First-principles data

Ti2N (R-3m)
functional: PET-MAD-S 1.6 (machine-learned potential)
formation energy: -1.43 eV/atom
lab value: Ti2N (P42/mnm): formation enthalpy = -397.4 kJ/mol (handbook value quoted as experimental)

Ti8CN3 (C222), +3.6% equibiaxial strain in (001)
functional: PBE
density of states within about 0.4 eV of the Fermi level: 0.547 states/eV per atom

PtReS4 (P2/m)
functional: LDA
density of states within about 0.2 eV of the Fermi level: 0.551 states/eV per atom

C, isolated sheet, uniaxial strain εyy = -1%, y in-plane and ⊥ shortest lattice vector
functional: MACE-MPA-0 (machine-learned potential)
remark: without LO-TO splitting
highest zone-center phonon: 1249 cm-1